Compound, Space group, Case, Method, Remark, Result, experiment
Be4MnRu, #186, "neutral Be antisite on the Ru site (Be(Ru)), simulation box of 36 atoms", DFT-PBE, -, average outward movement of the atoms coordinating the defect site 0.005 Å; largest host-atom relaxation distance 0.073 Å, -
ordered Sr0.5Ca0.5Pb3, #123, -, DFT-r2SCAN, -, cell volume per atom 30.7 Å³/atom, -
trigonal tellurium(0001), -, 9.9 Å thick layer, PBEsol+SOC, -, workfunction 4.64 eV, Te (P3121): work function = 5 eV (photoelectric)
ordered Hg0.5Zn0.5Se0.5Te0.5(11-20), #160, 4.3 Å thick layer, PET-MAD-S 1.6 (machine-learned potential), -, specific surface energy 0.23 J/m2, -
GaAlO3, #161, -, DFT-PBEsol, -, theoretical density 5.272 g/cm³; average nearest-neighbor distance ⟨dNN⟩ 1.885 Å; a-axis lattice constant 4.890 Å; c-axis lattice parameter 13.20 Å; Ga–neighbour distance averaged over the 6 closest atoms 2.005 Å, -
MgCdZnO3, #1, "Cl substitutional on O (Cl(O)) (next to 1 Cd and 3 Mg), on 1 of 12 sublattice sites", DFT-PBEsol, -, substitution energy 2.19 eV, -
ZnO (zinc monoxide), -, "(10-10) surface plane, 5.7 Å thick layer", DFT-PBE, -, E_vac − E_VBM 5.85 eV, ionisation energy = 8 eV ((10-10) face)
β-indium(II) selenide, -, "Pb substitutional on In (Pb(In)), 25% Pb doping", PBE+D3(BJ), doubtful, c-axis lattice parameter 16.54 Å; average of the 4 shortest interatomic distances from the doping site 2.965 Å; lattice volume change on a per-atom basis -1.382 %, -
ordered Hf0.5Zr0.5O2(110), #88, 5.4 Å thick layer, HSE03, -, E_vac − E_VBM 6.01 eV, -
La3NbO7, #63, -, DFT (LDA), -, cell volume per atom 14.2 Å³/atom, volume = 15.01 Å³/atom (diffraction)
YTeF(100), #129, 8.1 Å thick layer, PET-MAD-S 1.6 (machine-learned potential), -, specific surface energy 0.42 J/m2, -
pyrite-type platinum diantimonide, -, "Ga substitutional on Sb (Ga(Sb)), on 1 of 32 sublattice sites", DFT-PBE, -, substitution energy 0.53 eV, -
CoNiSi4(101), #123, 12.3 Å thick layer, revPBE, -, "near-Fermi-level density of states (DOS, window half-width ≈ 0.2 eV) 0.256 states/eV per atom", -
ZrNbN2(11-20), #187, 9.1 Å thick layer, DFT-PBEsol, -, "near-Fermi-level density of states (DOS, window half-width ≈ 0.2 eV) 0.556 states/eV per atom", -
ordered AlSe0.5S0.5, -, "Br substitutional on Se (Br(Se)) in a sheet, on 1 of 9 sublattice sites", MACE-MPA-0 (machine-learned potential), -, substitution energy 0.36 eV, -
PbF4 (lead(IV) fluoride), #139, "ultrathin sheet, 2 monolayers", PBE+D3(BJ), -, E_vac − E_VBM 10.59 eV, -
MnPtAs(110), #216, 8.4 Å thick layer, DFT-PBE, -, workfunction 4.50 eV, -
Pb2SSe, R-3m, "(11-20) surface, 8.5 Å film", DFT-PBE, doubtful: it includes the strain energy of another functional's geometry, specific surface energy 0.24 J/m2, -
LiNbO3-type ZnGeO3, R3c, -, DFT-PBE, -, cell volume per atom 10.0 Å³/atom, -
LiCa2Tl, #225, "Mg substitutional on Tl (Mg(Tl)), on 1 of 8 sublattice sites", DFT-r2SCAN, -, "near-Fermi-level density of states (DOS, window half-width ≈ 0.4 eV) 0.510 states/eV per atom", -
ordered TlAl0.5In0.5Se2(100), #121, 12.0 Å thick layer, DFT-r2SCAN, -, average nearest-neighbor distance ⟨dNN⟩ 2.664 Å; distance between the top and bottom atomic planes of the slab 10.74 Å; minimum interatomic distance 2.400 Å, -
Al2O3, Pbcn, "(010) surface, 7.2 Å film", DFT-PBEsol, -, electron affinity χ 3.97 eV, Al2O3 (phase not stated): electron affinity = 1.35 eV
ordered Zr0.25Ti0.75Si2, #38, "Ge substitutional on Si (Ge(Si)) (next to 2 Si and 4 Ti), 12.5% Ge doping", LAK, -, "near-Fermi-level density of states (DOS, window half-width ≈ 0.4 eV) 0.263 states/eV per atom", -
SrCaHfGeO6, #216, -, DFT-PBE, -, cell volume per atom 12.5 Å³/atom, -
delafossite CuInO2, R-3m, "N substituting for O, 1 in 14", PBE+D3(BJ), -, net spin magnetic moment per cell 1 Bohr magnetons; maximum site-projected spin moment 0.190 Bohr magnetons, -
6H-CdI2, P-3m1, "sheet, 2 layers", HSE06+D3(BJ), -, E_vac − E_VBM 6.93 eV, -
ordered Hf0.5Zr0.5As2, #31, -, DFT (LDA), -, calculated band gap Eg 0.00 eV, -
LuInTa2O8, #3, -, r²SCAN+D3(BJ), -, mean high-frequency relative permittivity 4.413; directionally averaged long-wavelength refractive index 2.101, -
Ga3PAsSb, P3m1, "(11-20) surface, 4.1 Å film", PET-OMAD-S (machine-learned potential), -, specific surface energy 0.50 J/m2, -
ordered Hf0.5Ti0.5Si2(010), #38, 7.2 Å thick layer, DFT-PBE, -, average nearest-neighbor distance ⟨dNN⟩ 2.500 Å; distance between the top and bottom atomic planes of the slab 6.043 Å; minimum interatomic distance 2.372 Å, -
TiN (titanium(III) nitride), -, "(110) surface plane, 5.9 Å thick layer", vdW-DF, doubtful: it includes the strain energy of another functional's geometry, specific surface energy 2.77 J/m2, -
ordered NbAs0.5P0.5(010), #44, 6.9 Å thick layer, DFT-r2SCAN, -, workfunction 4.70 eV, -